Simulation summary

| Formula | Space group | Case | Theory | Remark | Calculated direct band gap [eV] | experiment |
|---|---|---|---|---|---|---|
| half-Heusler LiZnAs | F-43m | - | r²SCAN+D3(BJ) | - | 1.340 | band gap 1.5 eV (direct) |
| GaAs | - | biaxial ε∥ = -1.5%, (001) plane | optB88-vdW | doubtful: the gap is so narrow that the bands may be crossed or inverted | 0.098 | unstrained GaAs (sphalerite, F-43m): band gap 1.42 eV (298 K) |
| Ti2PbBaO6 | P4/mmm | same cell size and shape as BaPbHf2O6 | DFT-LDA | - | 1.670 | - |
| tetragonal HfO2 | - | - | r²SCAN0 | - | 7.549 | HfO2 (monoclinic, P21/c): smallest direct gap 5.61 eV (powder, 300 K, diffuse reflectance) |
| W4SSe7 | Pm | - | HSE06@PBE | - | 1.487 | - |
| ordered Ba0.5Sr0.5Zr0.5Ti0.5O3 | Pmmm | P = 4 GPa | DFT (PBE) | - | 2.408 | - |
| orthorhombic GeS | Pnma | biaxial ε∥ = -1.5%, (100) plane | HSE06@PBE | - | 1.479 | unstrained GeS (Pnma): smallest direct gap 1.6 eV (single crystal, room-temperature absorption) |
| ordered Cs0.5Li0.5Cl0.5I0.5 | R3m | - | HSE06@PBE | - | 4.545 | - |
| ordered Sn0.25Ge0.25Si0.5O2 | P3m1 | - | PBE0@PBE | - | 5.761 | - |
| BeZnS2 | R3m | +3% biaxial strain in the (0001) plane, other dimensions held | HSE06+D3(BJ) | - | 4.362 | - |
| AuLiCl2 | R-3m | P = 9 GPa | r²SCAN+D4 | - | 2.178 | - |
| SiC | P3m1 | - | HSE06@PBE | - | 3.912 | SiC (cubic, F-43m): smallest direct gap 6.0 eV (300 K) |
| alpha-MgSO4 | - | biaxial ε∥ = -1%, (001) plane | HSE06@PBE | - | 8.059 | - |
| 2H-Si0.5Ge0.5 | - | - | PBE0@PBE | - | 1.695 | - |
| HfZrO4 | Pc | - | HSEsol | - | 5.368 | - |
| NbInN2Br2 | - | 2D sheet | hybrid DFT (HSE06) | - | 2.220 | - |